Computed values

HSE06+D3 run on MgAl2S4 [#164] finished: energy of formation = -1.35 eV/atom
r2SCAN run on WO3 [#122] finished: energy of formation = -2.29 eV/atom; vs expt.: WO3 (P21/c): formation enthalpy = -200.84 kcal/mol, or -2.1773 eV/atom (298 K, yellow form)
r2SCANh run on V2W4O17 [#12] finished: energy of formation = -2.26 eV/atom
r2SCAN run on Hf9N8Te8 [#166] finished: energy of formation = -1.38 eV/atom
r2SCAN run on HfTiO4 [#12] finished: energy of formation = -3.51 eV/atom; vs expt.: HfTiO4 (orthorhombic alpha-PbO2 type, disordered, Pbcn): formation enthalpy = -2034 kJ/mol (powder, 298 K, oxide-melt solution calorimetry with tabulated oxide enthalpies)
r2SCAN+rVV10 run on Li2MgB4C4 [#12] finished: energy of formation = -0.34 eV/atom
HSE06 run on SrCaTi2O6 [#146] finished: energy of formation = -3.26 eV/atom
PBEsol run on KHfTa2N4 [#164] finished: energy of formation = -1.21 eV/atom
r2SCAN+U run on CuIn3V4O16 [#10] finished: energy of formation = -2.04 eV/atom
r2SCAN run on Pd30Rh6Te23 [#1] finished: energy of formation = -0.34 eV/atom
r2SCAN+D4 run on In4Se3 [#164] finished: energy of formation = -0.50 eV/atom
r2SCAN+rVV10 run on Na2Zr3As3S2 [#139] finished: energy of formation = -1.34 eV/atom